ThCr2Si2-type BaRh2As2 (101) (film thickness 11.5 Å) was studied in DFT-LDA, where its work function equals 4.29 eV.

Within DFT (PBE), Nb3CN2 (010) (Immm) (film thickness 6.6 Å) is found to have a work function of 3.29 eV.

Within WC, the (101) surface of CuO (copper(II) oxide) (P42/mmc) (film thickness 7.7 Å) is found to have a work function of 5.63 eV. In the lab, CuO (tenorite, C2/c) shows a work function of 5.3 eV.

Within rSCAN, face-centered cubic gold (001) (film thickness 12.4 Å) is found to have a work function of 5.15 eV. Experiment gives it a work function of 5.47 eV (fcc, single crystal, (001) face).

Within DFT (PBE), a (11-20)-cut slab of Si3C (roughly 8 angstroms thick) is found to have a work function of 4.58 eV.

A Ta-for-Hf substitution in a sheet of Hf2ZrSe6 (hafnium zirconium selenide) (x_Ta = 25%) was studied in DFT (PBE), where its work function equals 5.21 eV.

A (001) film of Ag (about 12 Å thick, with Au for the outermost Ag) was studied in r2SCAN meta-GGA, where its work function equals 5.01 eV.

The (001) surface of rock-salt TiC (Fm-3m) (6.4 Å film) was studied in DFT (PBEsol) (remark: doubtful), where its work function equals 4.50 eV. When the (001) surface of TiC (Fm-3m) is measured, the work function is 3.8 eV ((001) face, experiment quoted from Oshima et al.).

Within DFT-LDA, the (100) surface of Ta-W compound Ta2W (Fmmm) (film thickness 8.1 Å) is found to have a work function of 3.54 eV.

The (110) surface of Co-Ti compound CoTi (Pm-3m) (film thickness 6.2 Å) was studied in DFT (PBEsol) (remark: doubtful), where its work function equals 4.30 eV.

An As-for-S substitution in a sheet of WS2 (tungsten disulphide) (1-in-24 replacement) was studied in DFT (PBEsol), where its work function equals 5.75 eV.

The (001) surface of B20 CoSi (P213) (4.4 Å film) was studied in DFT (PBEsol), where its work function equals 4.70 eV. As measured, CoSi (P213) has a work function of 4.87 eV (polycrystal).

Within rev-vdW-DF2, a (10-10)-cut slab of Zn (zinc) (thickness ≈ 11 Å, Pb substituted for the outermost Zn) is found to have a work function of 3.89 eV.

Within MS2, Sb4SeTe5 (010) (C2/m) (film thickness 6.3 Å) is found to have a work function of 4.84 eV.

The (100) surface of Ta-Ni-Al compound TaNiAl2 (I-4m2) (film thickness 7.5 Å) was studied in DFT (PBE), where its work function equals 4.22 eV.

Cu3Au-type ZrIr3 (111) (film thickness 9.2 Å) was studied in r2SCAN meta-GGA, where its work function equals 4.74 eV.

Within r2SCAN meta-GGA, rock-salt lutetium bismuthide (001) (film thickness 9.2 Å) is found to have a work function of 3.75 eV.

Within DFT-LDA, the (010) surface of Mg-Cu compound Mg2Cu (Fddd) (film thickness 8.9 Å) is found to have a work function of 3.96 eV.

Within DFT (PBEsol), the (0001) surface of Hf-Ni compound HfNi3 (R-3m) (film thickness 6.3 Å) is found to have a work function of 4.70 eV.

Within DFT-LDA, the (11-20) surface of TaNbC2 (tantalum niobium carbide) (R-3m) (film thickness 6.3 Å) is found to have a work function of 4.41 eV.

Within WC, the (10-10) surface of AgAl (P-3m1) (5.1 Å film) is found to have a work function of 4.37 eV.

The (110) surface of Fe3Al (triiron aluminide) (Fm-3m) (film thickness 6.1 Å) was studied in DFT-LDA, where its work function equals 5.02 eV.

The (0001) surface of trigonal Te (P3121) (9.9 Å film) was studied in r2SCAN+rVV10, where its work function equals 4.46 eV. In the lab, Te (A8, P3121) shows a work function of 4.76 eV (photoelectric).

Within DFT (PBE), the (110) surface of B2 NiAl (Pm-3m) (8.2 Å film) is found to have a work function of 4.77 eV. When it is measured, the work function is 4.8 eV (single crystal, (110) face).